Fe2Ge3 (P-4c2) was studied in RPBE, where its E_form equals -0.06 eV/atom.
Within optB88-vdW, RhGa₃ (P4₂/mnm) is found to have an E_form of -0.38 eV/atom. As measured, it has a formation enthalpy of -179.6 kJ/mol (powder, high-temperature direct synthesis calorimetry).
zabuyelite (Li2CO3) (C2/c) was studied in BLYP, where its E_form equals -2.00 eV/atom. Measurements on it find a formation enthalpy of -1215.9 kJ/mol (298 K).
Within revPBE+D3, Pb4V2O4(Se2O5)(SeO3)4 (Fdd2) (remark: D3 may have made this false) is found to have an E_form of -1.21 eV/atom.
sodium trihydrogen selenite (P2₁/c) was studied in r²SCAN, where its E_form equals -1.08 eV/atom. Measurements on it find a formation enthalpy of -1316.6 kJ/mol, or -1.1372 eV/atom (single crystal, 298.15 K, solution/reaction calorimetry).
bismuth tungsten oxide (Pca2₁) was studied in r²SCAN+rVV10, where its E_form equals -1.90 eV/atom. In experiments on Bi2WO6 (Pca21), the formation enthalpy is -1441 kJ/mol, or -1.659 eV/atom (oxide-melt solution calorimetry).
B1 yttrium(III) nitride was studied in LAK, where its E_form equals -1.81 eV/atom. In experiments on it, the formation enthalpy is -71.5 kcal/mol (fcc, 298 K).
Within PBE+D3, Ba2CuTeO6 (C2/m) is found to have an E_form of -1.84 eV/atom.
monoclinic hafnium(IV) oxide (P2₁/c) was studied in vdW-DF3-opt2, where its E_form equals -3.73 eV/atom. As measured, it has a formation enthalpy of -1144.7 kJ/mol (monoclinic, 298 K).
AuSe (C2/m) was studied in optB86b-vdW, where its E_form equals -0.05 eV/atom. In experiments on it, the formation enthalpy is -8.361 kJ/mol (powder, 298.15 K, EMF of solid-state galvanic cells).
Pb2Nb2O3(SeO3)4 (C2/c) was studied in vdW-DF3-opt2, where its E_form equals -1.58 eV/atom.
Within revPBE, Gd₅Si₃ (P6₃/mcm) is found to have an E_form of -0.67 eV/atom.
dicesium chromate (Pnma) was studied in PBE+U, where its E_form equals -2.12 eV/atom. Measurements on it find a formation enthalpy of -1429 kJ/mol (orthorhombic).
Within SCAN, L12 YPt₃ (Pm3̄m) is found to have an E_form of -1.12 eV/atom. Experimentally, it has a formation enthalpy of -348 kJ/mol (give or take 0.021, by direct synthesis calorimetry).
Ru₃Sn₇ (Im3̄m) was studied in revPBE+D3, where its E_form equals -0.24 eV/atom.
Within vdW-DF2, potassium trihydrogen selenite (Pbcn) is found to have an E_form of -1.07 eV/atom. Experiment gives it a formation enthalpy of -1329.1 kJ/mol, or -1.1479 eV/atom (polycrystal, 298.15 K, solution calorimetry).
Within r²SCAN0, K₃NaSn₃Se₈ (P4/nbm) is found to have an E_form of -0.97 eV/atom.
bromargyrite (silver monobromide) was studied in r²SCAN+D4, where its E_form equals -0.44 eV/atom. Experimentally, it has a formation enthalpy of -100.4 kJ/mol (bromargyrite, 298 K).
CeRu₂Si₂ (I4/mmm) was studied in LDA, where its E_form equals -0.85 eV/atom.
Within revPBE+D3, AlB2-type titanium diboride (P6/mmm) is found to have an E_form of -1.20 eV/atom. Experimentally, TiB2 (P6/mmm) has a formation enthalpy of -323.9 kJ/mol.
Within rev-vdW-DF2, B19 TiPd (Pmma) is found to have an E_form of -0.56 eV/atom.
Ti2GeC MAX phase (P63/mmc) was studied in HSEsol, where its E_form equals -0.96 eV/atom.
Fe₂CoGa (F4̄3m) was studied in MS2, where its E_form equals -0.14 eV/atom.
Within r²SCAN, Ba₃MgSb₂O₉ (P6₃/mmc) is found to have an E_form of -2.53 eV/atom.